Simulation summary

ordered Si0.5Ge2.5N4 in Pm, #6; DFT-PBEsol; mixing enthalpy with respect to P63/m Si3N4 and P63/m Ge3N4: 8.895 meV per atom
A-lanthanum(III) oxide (001), thickness t = 18.1 Å; DFT-PBE; CBM depth below vacuum: 1.5 eV; vs measured: La2O3 (P-3m1): electron affinity 1.9 eV
ordered Ta0.5Nb0.5Ru (110) in P4/mmm, #123, thickness t = 6.5 Å; PET-OMat-S (machine-learned potential); surface energy: 2.4 J m-2
YTaGa6 in I4mm, #107; PET-MAD-S 1.6 (machine-learned potential) (remark: doubtful: it relaxed to a cell whose proportions differ from the given one's by over 8%); VRH shear modulus G: 49.17 GPa; Hill-averaged Young's modulus: 124.2 GPa; C11: 166.7 GPa; C12: 54.85 GPa; C13: 66.52 GPa; C33: 98.41 GPa
α-elemental chromium (001), thickness t = 5.6 Å; DFT-PBEsol (remark: doubtful); surface energy: 4.0 J m-2; vs measured: Cr (Im-3m): mean surface energy 2.3 J/m² (at the melting point)
ordered GeS0.5Te0.5 in Cm, #8, neutral vacancy on the Te sublattice (site 2 of 2), 32-atom supercell, referenced to the pure elements; DFT-PBEsol; E_f: 1.7 eV
ordered Zn0.5Cd0.5O (110) in P4/mmm, #123, thickness t = 11.5 Å; DFT-PBE; density of states within about 0.2 eV of the Fermi energy: 0.046 states/eV per atom
zinc silicon nitride in P3m1, #156, neutral vacancy on the N sublattice (next to 1 Si), 36-atom supercell, referenced to the pure elements; DFT-PBE; E_f: 1.5 eV
trigonal lithium metaniobate; DFT-PBE; VRH shear modulus G: 56.45 GPa; Hill-averaged Young's modulus: 143.5 GPa; C11: 185.0 GPa; C12: 58.49 GPa; C13: 60.19 GPa; C33: 216.0 GPa; vs measured: shear modulus 68 GPa, Young's modulus 170 GPa, C11 203 GPa (single crystal), C12 53 GPa (trigonal, single crystal, 298 K), C13 75 GPa (trigonal, single crystal, 293 K, ultrasonic), C33 234.18 GPa (single crystal, constant field)
CoAg (11-20) in P-6m2, #187, thickness t = 6.8 Å; DFT-PBE; net magnetization: 0.9 Bohr magnetons per atom
ReSSe in P-1, #2, 2D sheet, 2-layer-thick film; PBE+D3(BJ); cleavage energy E_cl: 0.5 J m-2
BiTaSe4 in Cm, #8, 2D sheet, 2-layer-thick film; DFT (LDA); density of states within about 0.2 eV of the Fermi energy: 0.281 states/eV per atom
beta-trigermanium tetranitride (0001), thickness t = 4.6 Å; TPSS; CBM depth below vacuum: 5.5 eV
RuCS (100) in Pmn21, #31, thickness t = 5.7 Å; DFT-PBE; E_vac − E_F: 4.6 eV
HfTiO4 in I-4m2; DFT-PBE; cell length a: 3.925 Å; c-axis lattice parameter: 10.17 Å; calculated density: 6.155 g/cm^3; mean distance to the closest neighbouring atom: 2.000 Å; mean bond length at the Hf site for 6-fold coordination: 2.081 Å; vs measured: HfTiO4 (Pbcn): density 7.21 g/cm³
Al2Cu in P-3m1, #164; PET-MAD-S 1.6 (machine-learned potential); average volume per atom: 14 Å3/atom; vs measured: Al2Cu (I4/mcm): volume 14.96 Å³/atom (diffraction)
ordered Ga1.5Al0.5O3 in R3, #146, neutral vacancy on the O sublattice (site 1 of 2), 40-atom supercell, referenced to the pure elements; DFT-PBE; E_f: 4.6 eV
MnFeAuAl in F-43m, #216, Au-site Cu, substitution level 1/8; DFT-r2SCAN; density of states within about 0.4 eV of the Fermi energy: 0.507 states/eV per atom; spin polarisation near the Fermi level: 5.84 %; net μ_spin per cell: 40.4 μ_B; largest atomic spin magnetic moment: 3.448 μ_B
aluminium arsenide (110), thickness t = 4.0 Å; DFT-r2SCAN; surface energy: 0.7 J m-2
ordered In0.5Ga0.5N in P4/mmm, #123; DFT-PBEsol; mixing enthalpy with respect to Fm-3m GaN and Fm-3m InN: 117.8 meV per atom
Al2B2PN3 in P3m1; PET-OMat-S (machine-learned potential); E_form: -0.8 eV per atom
HfNb8N9 in C2, #5, dopant pair: middle; PET-MAD-S 1.6 (machine-learned potential); energy change ΔE on forming the pair from isolated defects: 0.025 eV
Co3IrGa12 in Amm2, #38; MACE-MPA-0 (machine-learned potential); VRH shear modulus G: 51.23 GPa; Hill-averaged Young's modulus: 131.6 GPa; max. Γ phonon freq. (computed cell): 285.8 cm⁻¹; mixing enthalpy with respect to P42/mnm IrGa3 and P42/mnm CoGa3: 0.861 meV per atom; ν (Hill average): 0.285; v_L (polycrystal): 4.702 km/s
ordered AlP0.5Sb0.5 in R3m, #160; PBE+D3(BJ); average volume per atom: 24 Å3/atom